Simulation summary

* Ca3InP3 [Pnma], Ca on In's site, in the growth that favours it most: r2SCAN with HSE06 band edges (remark: further charges may be stable) formation energy (charge 0, Fermi level at VBM) 1.28 eV, formation energy (charge -1, Fermi level at VBM) 1.36 eV
* CaZn$_2$F$_6$ [P$\bar{3}$1m], (10$\bar{1}$1) face, F-terminated, with F and Zn beneath, from the bulk band edges: r²SCAN ionization potential (IP) 8.5 eV
* YSc$_5$N$_6$ [C2/m], V$_{\mathrm{Y}}$: r2SCAN with HSE06 band edges zero-phonon line for hole capture in charge state +2 0.56 eV, relaxation energy for hole capture in charge state +2 0.85 eV, average phonon energy for hole capture in charge state +2 43 meV, Huang–Rhys factor S (lower bound, hole capture, q = +2) 19.7, classical NMP hole-capture barrier (initial charge state +2) 0.02 eV
* CaIn2S4 [Cccm], Sn on In's site: r2SCAN with HSE06 band edges free-to-bound emission linewidth at room temperature (hole capture in charge state 0) 0.51 eV
* CeB2C2 [P4/mbm], neutral Ce vacancy, Ce-rich: r²SCAN formation enthalpy 3.5 eV
* BaAs$_3$ [C2/m], (110) face, As-terminated, with As beneath and, on the other side, Ba-terminated, with As beneath: r2SCAN+rVV10 avg. surface energy γ$_s$ 0.71 J/m2, mean direction-averaged surface stress (tensile positive) 0.4 N/m
* Ru$_2$HfSi [Fm$\bar{3}$m], (111) face, terminated by a half layer of Ru, with Si beneath: r²SCAN work function Φ 4.7 eV
* CaYCuSe$_2$S [Cmcm], (001) face, terminated by a half layer of CaCuS, with Se beneath, from the bulk band edges: r²SCAN electron affinity (EA) 3.6 eV
* BaSc4Si5O17 [P21/m], (010) surface, ending in half a plane of O over ScO: r²SCAN energy of occupied surface states above the valence band maximum 1.12 eV, mean in-plane tensile surface stress 1.3 N/m
* ordered Mg$_{0.25}$Zn$_{0.75}$S [P$\bar{4}$3m], (210) face, terminated by Mg (out of MgZn), with a half layer of S, a half layer of Zn and 2 S beneath, from the bulk band edges: r²SCAN ionization potential (IP) 6.4 eV
* Nb2WS6 [C2/m]: r2SCAN+rVV10 total DOS at the Fermi energy calculated with SOC 0.31 per eV per atom, cohesive energy per atom with spin-orbit coupling (SOC) 5.42 eV/atom
* 1T-platinum diselenide: r2SCAN+rVV10 average volume per atom 21 A^3/atom [experimental value: volume 20.18 Å³/atom (diffraction)]
* Ta$_2$Pt$_3$Se$_8$ [Pbam], Eu$_{\mathrm{Pt}}$, Wyck. 2a, frac. coords. 0 0 0: r2SCAN with HSE06 band edges zero-phonon line for hole capture in charge state 0 0.71 eV, relaxation energy for hole capture in charge state 0 0.07 eV, photoluminescence peak energy for radiative recombination of a valence-band hole with the defect in charge state 0 0.64 eV, free-to-bound emission linewidth at room temperature (hole capture in charge state 0) 0.15 eV
* Cu$_3$Sb$_{0.625}$As$_{0.375}$S$_4$ [I$\bar{4}$2m], disordered solid solution: HSE06 computed E$_g$ 0.5 eV
* indium gallium zinc oxide (ZnInGaO$_4$) [R3m], Co$_{\mathrm{Ga}}$: r2SCAN with HSE06 band edges number of unpaired spins in charge state +2 4, number of unpaired spins in charge state +1 3, number of unpaired spins in charge state -1 3
* BaLa$_2$MnS$_5$ [I4/mcm], (102) face, La-terminated, with S beneath, from the bulk band edges: r²SCAN ionization potential (IP) 4.8 eV
* hafnium oxide (HfO$_2$) [Pca2$_1$], Ti$_{\mathrm{Hf}}$-Si$_{\mathrm{Hf}}$: HSE06 (remark: Si_Hf–Ti_Hf(-4) may not be converged) trap level E$_t$ − E$_v$ (3-/4-) 5.52 eV, trap depth E$_c$ − E$_t$ (3-/4-) 0.56 eV
* Zn$_2$InF$_8$ [P$\bar{1}$]: r2SCAN+rVV10 average volume per atom 13 A^3/atom
* ZnBeTe$_2$ [Pmn2$_1$], F$_{\mathrm{Te}}$, Wyck. 2a, frac. coords. 0 0.39 0.27: r2SCAN+rVV10 with HSE06 band edges zero-phonon line for hole capture in charge state 0 1.61 eV, relaxation energy for hole capture in charge state 0 0.82 eV, average phonon energy for hole capture in charge state 0 18 meV, Huang–Rhys factor S (lower bound, hole capture, q = 0) 45.7, classical NMP hole-capture barrier (initial charge state 0) 0.19 eV, photoluminescence peak energy for radiative recombination of a valence-band hole with the defect in charge state 0 0.79 eV
* (110)-oriented LiNO₃·3H₂O surface [Cmcm, no. 63], terminated by H over OH, from the bulk band edges: HSE06 electron affinity (EA) 2.2 eV
* Sc$_2$RuAg$_3$ [P4/mmm], (100) face, terminated by a half layer of Sc$_2$Ag, with RuAg$_2$ beneath: r²SCAN mean in-plane tensile surface stress 2.1 N/m
* Mn(OH)Cl [Pnma], (100) face, OHCl-terminated, with Mn beneath: r2SCAN+U+rVV10 magnetization integrated within the sphere around each topmost Mn atom 4.06 Bohr magnetons
* wurtz-kesterite Ag$_2$ZnSiS$_4$, (011) face, terminated by a half layer of Ag, with Ag and S beneath, from the bulk band edges: r²SCAN ionization potential (IP) 5.8 eV
* GaTe0.25S0.75 [P63/mmc], random alloy: HSE06 E$_c$(K) − E$_{VBM}$ 2.29 eV